Simulation summary

ScGaO3 (Pnma)
functional: r2SCAN+rVV10
theoretical direct gap Eg,dir: 5.172 eV

BAlN2 (P-6m2)
functional: GW (G0W0@PBEsol)
theoretical direct gap Eg,dir: 4.203 eV

In3GaTe2Se2 (P3m1), +0.5% biaxial strain in the (0001) plane
functional: PBE+D3(BJ)
theoretical direct gap Eg,dir: 0.146 eV

HfZr3O8 (Amm2)
functional: HSE06@PBE
theoretical direct gap Eg,dir: 6.225 eV

h-BN (P63/mmc), -1% uniaxial strain along [11-20]
functional: GW (G0W0@PBE)
theoretical direct gap Eg,dir: 5.156 eV
lab value: BN (hexagonal (layered), P63/mmc): smallest direct gap = 6.42 eV (film, 300 K, photocurrent excitation spectroscopy)

MoTe2, two-dimensional crystal, +1.2% biaxial strain in its plane
functional: HSE06@PBE
theoretical direct gap Eg,dir: 1.626 eV

SnSiO4 (Cmmm)
functional: r2SCAN+D3(BJ)
theoretical direct gap Eg,dir: 3.111 eV

Ga6AlSb7 (Imm2), at 1.5 GPa
functional: DFT (PBEsol)
theoretical direct gap Eg,dir: 0.369 eV

Tl2O, two-dimensional crystal, -3% biaxial strain in its plane
functional: HSE06@PBE
theoretical direct gap Eg,dir: 1.245 eV

rock salt AgBr (Fm-3m)
functional: DFT (PBEsol)
theoretical direct gap Eg,dir: 2.576 eV
lab value: AgBr (phase not stated): smallest direct gap = 4.44 eV (4.2 K, exciton peak plus binding energy, optical absorption)

SiO2 (I4/mmm), +1.5% biaxial strain in the (001) plane
functional: DFT (PBEsol)
theoretical direct gap Eg,dir: 5.412 eV
lab value: unstrained SiO2 (P42/mnm): optical gap = 8.75 eV (single crystal, 290 K, optical absorption threshold)

cubic SrTiO3
functional: PBEsol0
theoretical direct gap Eg,dir: 4.379 eV
lab value: smallest direct gap = 3.75 eV (cubic perovskite)

ZrSiO4 (Cmmm)
functional: WC
theoretical direct gap Eg,dir: 1.392 eV

rhombohedral BaTiO3 (R3m)
functional: GW (G0W0@PBE)
theoretical direct gap Eg,dir: 4.065 eV
lab value: BaTiO3 (tetragonal, P4mm): smallest direct gap = 3.13 eV (single crystal, 298 K, from k^2 extrapolation, optical absorption edge)

rock salt YN (Fm-3m), -4.5% uniaxial strain along [110]
functional: HSE06 hybrid DFT
theoretical direct gap Eg,dir: 1.188 eV
lab value: unstrained YN (Fm-3m): smallest direct gap = 1.45 eV (powder, optical absorption edge)

MgSnZn2O4 (P-42m), +1.6% uniaxial strain along [001], other dimensions held
functional: PBE+D3
theoretical direct gap Eg,dir: 0.892 eV